Computed values

PET-OMat-S (machine-learned potential) predicts that HfZr2TaN4 [P2/m] has a heat of formation of -1.60 eV atom⁻¹. DFT-PBEsol gives WNi2Al3 [P4/mmm] a bulk modulus of 187 GPa. hybrid DFT (HSE06) predicts that Ca5VO6 [C2/m] (remark: not the ground state) has a computed bandgap energy of 2.77 eV. DFT (r2SCAN) predicts that cubic BaZrO3 [Pm-3m] (+2% uniaxial strain along [001]) (remark: without LO-TO splitting) has a maximum zone-center phonon frequency (no LO-TO splitting) of 499 cm-1. In the lab, unstrained BaZrO3 (cubic perovskite, Pm-3m) shows a highest zone-centre phonon of 516 cm⁻¹ (single crystal, infrared reflectivity with Kramers-Kronig analysis).